- BaGeO(TeO3)2 (space group #40): HSE06 calculated band-gap energy 3.55 eV
- Ni3MnO6 (space group #2): r2SCANh calculated band-gap energy 1.77 eV
- Cd2GeAs4 (space group #62): HSE06 calculated band-gap energy 0.75 eV
- YBiZrO4Cl2 (space group #107): HSE06 calculated band-gap energy 4.09 eV
- CoNi3 (space group P63/mmc): r2SCAN calculated band-gap energy 0.00 eV
- ZnBe4Se5 (space group #119): DD-r2SCANH with spin-orbit coupling calculated band-gap energy 3.83 eV
- Sb2Te2S (space group #160): HSE06 calculated band-gap energy 0.87 eV
- MgSn4Te5 (space group I4/m): HSE06 calculated band-gap energy 0.30 eV
- α-zirconium tungstate: HSE06 calculated band-gap energy 5.20 eV; vs experiment: band gap = 4.0 eV
- ordered Ge0.75Si0.25S2 (space group #5): DD-RSH-CAM with spin-orbit coupling calculated band-gap energy 3.44 eV
- K4Sr3Bi(CO3)4SeF3 (space group Pmm2): HSE06 calculated band-gap energy 2.51 eV
- Sr4Ta2O9 (space group P-3c1): HSE06 calculated band-gap energy 5.79 eV; vs experiment: Sr4Ta2O9 (cubic): band gap = 4.81 eV (powder)
- Y3AgCuAuTe6 (space group #8): HSE06 calculated band-gap energy 0.79 eV
- Cu2ZnIn2S5 (space group #8): HSE06 calculated band-gap energy 1.19 eV
- Li4CaC18As (space group #156): r2SCAN calculated band-gap energy 0.00 eV
- lutetium chloride (space group #167): HSE06 calculated band-gap energy 6.23 eV
- RbAgCdTe2 (space group #119): HSE06+D3 calculated band-gap energy 1.83 eV
- TiNbO4 (space group P21212): r2SCAN+U calculated band-gap energy 0.34 eV
- BiIrTe6 (space group #148): HSE06 calculated band-gap energy 0.00 eV
- ordered Mg0.5Hg0.5O (space group #166): HSE06 calculated band-gap energy 3.15 eV
- hafnium nitride (space group #194): PBEsol calculated band-gap energy 0.00 eV; vs experiment: HfN (Fm-3m): band gap = 0 eV (a metal, no gap)
- KTlY2Hg2Te6 (space group Pmmn): HSE06 calculated band-gap energy 1.74 eV
- TaVSn2Sb2 (space group #22): r2SCAN calculated band-gap energy 0.00 eV
- Tl2CuCdInTe4 (space group #8), spin polarization neglected: r2SCAN calculated band-gap energy 0.10 eV